Lu3SnC [Pm-3m]
functional: r2SCAN
average DOS within approximately ±0.2 eV of the Fermi level: 0.386 states/eV per atom
polarization-averaged intraband plasma energy: 3.449 eV
product of resistivity and electron mean free path, averaged over directions: 20.47 10⁻¹⁶ Ω m²

Sr3Ti2ZrO9 [P-3m1]
functional: HSE06
calculated energy gap: 3.7 eV

ordered MgP0.5Sb1.5 [Cmc2_1]
functional: MACE-MPA-0 (machine-learned potential)
cell volume per atom: 31 Å³/atom

Bi1 Br6 Cs1 Na2 [R3], (0001) plane strained biaxially by +2.4%
functional: r2SCAN
strain energy: 2.973 meV/atom
average in-plane normal stress (+ tensile, − compressive): 0.539 GPa

RbLiMgSe2 [I-4m2]
functional: PBEsol
bulk modulus B0: 24 GPa

Ga2 Ge2 O7 [C2/m]
functional: SevenNet-l3i5 (machine-learned potential)
Voigt–Reuss–Hill shear modulus: 51.60 GPa
Young's modulus (Voigt–Reuss–Hill average): 138.0 GPa
Poisson's ratio (Voigt–Reuss–Hill average): 0.337
speed of sound (longitudinal, polycrystalline): 6.414 km s⁻¹
shear sound speed (polycrystalline): 3.180 km s⁻¹
elastic Debye temperature θD: 467.6 K

Au3 Rh2 [I4/mmm]
functional: r2SCAN+rVV10
average DOS within approximately ±0.2 eV of the Fermi level: 0.830 states/eV per atom
spin polarization near the Fermi level: -48.53 %
largest single-site spin moment (m_max): 0.929 μ_B

C2 Sc3 [R-3m]
functional: WC
calculated energy gap: 0.0 eV

Be1 Hg4 S1 Se4 [R3m]
functional: r2SCAN
remark: without LO-TO splitting
highest phonon wavenumber at q = 0 (without LO–TO splitting): 525 cm^-1

TiRhBi [F-43m]
functional: vdW-DF
E_f: -0.4 eV atom⁻¹

Zn2Sb2O7 [C2/m]
functional: SevenNet-0 (machine-learned potential)
cell volume per atom: 15 Å³/atom

Sb1 Ta3 [Pm-3m]
functional: HISS
calculated energy gap: 0.0 eV
measured: Sb1 Ta3 (Pm-3n): band gap 0 eV (a metal, no gap)

ordered SnSe0.75Te0.25 [R-3m]
functional: PET-MAD-S 1.6 (machine-learned potential)
remark: without LO-TO splitting
highest phonon wavenumber at q = 0 (without LO–TO splitting): 162 cm^-1

B2 Mn2 Si1 [Cmmm], (001) plane strained biaxially by -1.6%
functional: r2SCAN+rVV10
calculated energy gap: 0.0 eV

BaSr2InO [P4/mmm]
functional: SevenNet-0 (machine-learned potential)
remark: without LO-TO splitting
highest phonon wavenumber at q = 0 (without LO–TO splitting): 247 cm^-1

Cd2Zn2SeTe3 [Cm], on the lattice of Mg2Zn2SeTe3
functional: LDA
calculated energy gap: 0.4 eV

Cr1 H6 Na3 [R-3]
functional: r2SCAN
largest single-site spin moment (m_max): 2.290 μ_B

Al3 Au1 Ge2 Y3 [P-62m]
functional: r2SCAN+SOC
E_f: -0.8 eV atom⁻¹

Al2 C1 Hf4 N1 [P-3m1]
functional: PET-MAD-S 1.6 (machine-learned potential)
stiffness matrix element C44: 122.9 GPa
Poisson's ratio (Voigt–Reuss–Hill average): 0.177
speed of sound (longitudinal, polycrystalline): 5.356 km s⁻¹
shear sound speed (polycrystalline): 3.354 km s⁻¹
elastic Debye temperature θD: 436.4 K

Hf1 Ni6 Ta1 [P-6m2]
functional: AM05
cell volume per atom: 12 Å³/atom

ordered Sn0.25Ge0.125Si0.625 [P3m1]
functional: PBEsol
lowest optical-branch frequency at the BZ center (negative for an imaginary mode): 44.77 cm^-1
average lattice thermal conductivity at 300 K: 30.64 W/m-K
lattice contribution to the thermal conductivity normal to the c axis at 300 K: 36.03 W/m-K
κL along the c axis at 300 K: 19.86 W/m-K
direction-averaged lattice contribution to the thermal conductivity at 300 K with every element isotopically pure: 33.99 W/m-K

Rh2 Sc1 Si2 [Fmmm]
functional: PBEsol
cell volume per atom: 15 Å³/atom

Mo1 Nb1 Si4 [C2/m], at a pressure of 4.5 GPa
functional: PBEsol
lowest optical-branch frequency at the BZ center (negative for an imaginary mode): 201.6 cm^-1

ordered In0.5Al0.25Ga0.25Se [I-42m]
functional: r2SCAN
cell volume per atom: 26 Å³/atom

C1 Ge3 Si3 Zr1 [Pmm2]
functional: r2SCAN
remark: without LO-TO splitting
highest phonon wavenumber at q = 0 (without LO–TO splitting): 702 cm^-1

ZrNbN2 [P-6], on the lattice of ZrWN2
functional: r2SCAN
ρ(300 K): 86 micro-ohm cm

Cl6 Cs1 Ir1 Na1 Rb1 [F-43m]
functional: PBEsol
remark: doubtful: the cell and its end members may not have kept one structure
energy of mixing ΔE_mix (reference states: Rb2NaIrCl6 and Cs2NaIrCl6, both in space group Fm-3m): 0.777 meV/atom

ordered In0.75Ga0.25Se0.5S0.5 [Cm], at a pressure of 1.5 GPa
functional: PET-OMAD-S+D3(BJ) (machine-learned potential)
remark: doubtful: it relaxed to a cell whose proportions differ from the given one's by over 8%
lowest optical-branch frequency at the BZ center (negative for an imaginary mode): 48.46 cm^-1

Au1 Ga1 Zr1 [F-43m], +1.5% [001] uniaxial strain, lateral dimensions fixed
functional: PBEsol+SOC
calculated energy gap: 0.4 eV

In2 Rb1 Se4 Tl1 [P-6m2], (10-10) plane strained biaxially by -2%
functional: SCAN+rVV10
cell volume per atom: 27 Å³/atom

Bi1 Ca2 O1 Sb1 Sr2 [I4mm], +2% [001] uniaxial strain, lateral dimensions fixed
functional: r2SCAN
strain energy: 2.674 meV/atom
uniaxial normal stress (compression negative): 1.450 GPa

Co2 Ge2 Y1 [I4/mmm], (001) plane strained biaxially by +1.5%
functional: PBEsol
average DOS within approximately ±0.2 eV of the Fermi level: 0.785 states/eV per atom
strain energy: 4.317 meV/atom
average in-plane normal stress (+ tensile, − compressive): 2.885 GPa